When Pb2Au4P3Sb (Cm, no. 8) (+2% uniaxial strain along [100], other dimensions held) is calculated with PBEsol, the computed VBM–CBM gap is 0.00 eV. When Mn5NiSnGe (Amm2) is calculated with PBE, the N(E) within ~0.2 eV of EF is 0.847 states/eV per atom, the degree of spin polarisation around EF is 7.89 % and the maximum local spin moment is 2.039 Bohr magnetons. We ran PBEsol on zinc metaphosphate (C2/c, no. 15) and found that its atomic volume is 11.4 A^3/atom. In experiments on ZnP2O6 (C2/c), the volume is 11.31 Å³/atom (diffraction). When a 2D form of titanium disulfide is calculated with PBE, the electron affinity χ is 5.72 eV.